First-principles data

According to PET-OMat-S (machine-learned potential), MgCdZn2O4 (Pm) (+2% biaxial strain in the (100) plane) has an E(ε) − E(0) of 2.963 meV per atom and a mean in-plane stress σ∥ (positive = tensile) of 1.679 GPa.
According to LDA (VWN), Au2Na (Fd-3m) (+1.5% uniaxial strain along [110]) has a density of electronic states g(E) within roughly 0.2 eV on either side of the Fermi level of 0.245 states/eV per atom.
According to r²SCAN, magnesium plumbide (Fm-3m, No. 225) (under biaxial strain of +1.5% in the (001) plane) has a mean atomic volume of 27 Å³/atom. Measurements on unstrained Mg2Pb (Fm-3m) find a volume of 26.62 Å³/atom (diffraction).
At the PET-MAD-S 1.6 (machine-learned potential) level, barium indium tantalate (P4/mmm, No. 123) (remark: without LO-TO splitting) shows a top zone-centre optical mode of 754 cm-1.
At the PW91 level, KMgP (potassium magnesium phosphide) (P4/nmm, No. 129) shows a C33 of 43.83 GPa, a C44 of 14.89 GPa, a Poisson's ratio (Voigt–Reuss–Hill average) of 0.226, a polycrystalline longitudinal sound velocity of 5.364 km/s, a polycrystalline transverse sound velocity of 3.193 km/s and a Debye temperature ΘD from the average sound velocity of 357.5 K.
According to GGA-PBEsol, SnSi2Ge3 (Cm) (Imm2 order) has a mean atomic volume of 24 Å³/atom.
According to rev-vdW-DF2, Ge3Br2I4 (P-3m1) (-1% biaxial strain in the (0001) plane) has a unit-cell edge length a of 4.129 Å, a unit-cell parameter c of 20.32 Å, a density of 4.901 g cm⁻³, an average distance from each atom to its closest neighbor of 2.950 Å, a minimum first-shell coordination distance d_min of Ge of 2.855 Å and a longest Ge–neighbour distance in the first coordination sphere of 2.998 Å.
At the MACE-MPA-0 (machine-learned potential) level, intermetallic Ti2NiAl3 (Pmm2, No. 25) shows an incompressibility of 131 GPa.
According to PET-OMAD-S (machine-learned potential), Ti3Mo3C2O4 (P-3m1) has a mean atomic volume of 10 Å³/atom.
According to BLYP, NiSrK2N6O12 (Fm-3, No. 202) (at a pressure of 4.5 GPa) has a calculated energy gap of 1.0 eV.
At the DFT-LDA level, ScGa2Al2N5 (scandium gallium aluminum nitride) (C2/m, No. 12) shows a mean atomic volume of 9 Å³/atom.
According to rev-vdW-DF2, HfZrC2 (hafnium zirconium carbide) (P4/mmm, No. 123) (remark: without LO-TO splitting) has a top zone-centre optical mode of 592 cm-1.
At the DFT-LDA level, fluorite-type nickel disilicide (uniaxial strain ∥ [001]: -1.2%) shows a density of electronic states g(E) within roughly 0.2 eV on either side of the Fermi level of 0.302 states/eV per atom and an average band velocity magnitude at EF of 6.930 10⁵ m/s.
At the HSE06@PBE level, a two-dimensional structure of tin(II) telluride (uniaxial ΔL/L0 = -1.5% along the in-plane direction orthogonal to a shortest lattice vector) (remark: doubtful: the k-points may have missed a band edge, or a crossing of bands) shows an EA of 3.2 eV.
At the GGA-PBEsol level, HfZrSnGeO8 (Pm) (-0.5% uniaxial strain along [001]) shows a mean atomic volume of 12 Å³/atom.
At the revPBE level, intermetallic LuGaSn (Imma, No. 74) shows a density of electronic states g(E) within roughly 0.2 eV on either side of the Fermi level of 0.516 states/eV per atom.